DFT results

At the PBEsol level, Mg2Hg3SeTe4 [R3m, No. 160] (cell parameters taken from Mg2Hg3STe4) (remark: without LO-TO splitting) shows a top zone-centre optical mode of 268 cm-1. According to HSE06, HfTiZn2 [Fm-3m] (remark: without LO-TO splitting) has a top zone-centre optical mode of 219 cm-1. At the Stillinger-Weber (force field) level, HgZn5Se6 [P3m1, No. 156] (remark: without LO-TO splitting) shows a top zone-centre optical mode of 333 cm-1. At the r²SCAN level, K2Li2SeTe [P4mm, No. 99] (uniaxial strain ∥ [110]: +1.2%) (remark: without LO-TO splitting) shows a top zone-centre optical mode of 347 cm-1. According to r²SCAN, SrGaAlS4 [P4/nbm, No. 125] (cell parameters taken from SrGaAlSe4) (remark: without LO-TO splitting) has a top zone-centre optical mode of 467 cm-1. According to PBEsol, Mg3ZnSe4 [R-3m, No. 166] (at 2.5 GPa) (remark: without LO-TO splitting) has a top zone-centre optical mode of 339 cm-1. According to HSE06, MgV2O6 [C2/m, No. 12] (remark: without LO-TO splitting) has a top zone-centre optical mode of 1058 cm-1. In experiments on MgV2O6 (C2/m), the highest zone-centre phonon is 922 cm⁻¹ (monoclinic brannerite-type, powder, 300 K, Raman). At the PBEsol level, Na2Li2SSe [P4mm, No. 99] (remark: doubtful; without LO-TO splitting) shows a top zone-centre optical mode of 427 cm-1. According to rVV10, ZrPtSSe3 [P3m1, No. 156] (remark: without LO-TO splitting) has a top zone-centre optical mode of 293 cm-1. According to r²SCAN, Cd4Zn2Se5Te [P3m1, No. 156] (at 0.5 GPa) (remark: without LO-TO splitting) has a top zone-centre optical mode of 225 cm-1. According to r²SCAN, MgZn3S2Se2 [R-3m, No. 166] (remark: without LO-TO splitting) has a top zone-centre optical mode of 325 cm-1. At the MACE-MPA-0 (machine-learned potential) level, L12 TiIr3 (remark: without LO-TO splitting) shows a top zone-centre optical mode of 186 cm-1. At the PBEsol level, Fr2AgBiBr2Cl4 [I4/mmm, No. 139] (remark: without LO-TO splitting) shows a top zone-centre optical mode of 248 cm-1. At the HSE06 level, Cd2HgBe2Se5 [R3m, No. 160] (remark: without LO-TO splitting) shows a top zone-centre optical mode of 550 cm-1. At the SevenNet-l3i5 (machine-learned potential) level, NaBi2TaO6 [R3, No. 146] (remark: without LO-TO splitting) shows a top zone-centre optical mode of 697 cm-1. According to PBEsol, GaAl3PAs3 [Cm, No. 8] ((010) biaxial strain, ε = -1.5%) (remark: without LO-TO splitting) has a top zone-centre optical mode of 427 cm-1. At the MACE-MPA-0+D3(BJ) (machine-learned potential) level, BaSr2Cd2O5 [C2/m] (remark: without LO-TO splitting) shows a top zone-centre optical mode of 412 cm-1. At the PBEsol level, L12 ZrRh3 (remark: without LO-TO splitting) shows a top zone-centre optical mode of 216 cm-1. According to HSE06, FePt2In [P4/mmm, No. 123] (remark: not the ground state; without LO-TO splitting) has a top zone-centre optical mode of 230 cm-1. At the HISS level, Lu2AsBi [R-3m, No. 166] (remark: without LO-TO splitting) shows a top zone-centre optical mode of 168 cm-1. At the PBEsol level, Hf2Ti2CN3 [P-3m1, No. 164] (remark: without LO-TO splitting) shows a top zone-centre optical mode of 726 cm-1. At the PET-OMAD-S (machine-learned potential) level, Zn3Ir [I4/mmm, No. 139] (cell parameters taken from Zn3Al) (remark: without LO-TO splitting) shows a top zone-centre optical mode of 182 cm-1. According to HSE06, BaMgAl3 [I-4m2, No. 119] (uniaxial strain ∥ [100]: -1%) (remark: without LO-TO splitting) has a top zone-centre optical mode of 317 cm-1. According to LDA, Mn3Co [Pm-3m, No. 221] (remark: doubtful; without LO-TO splitting) has a top zone-centre optical mode of 234 cm-1.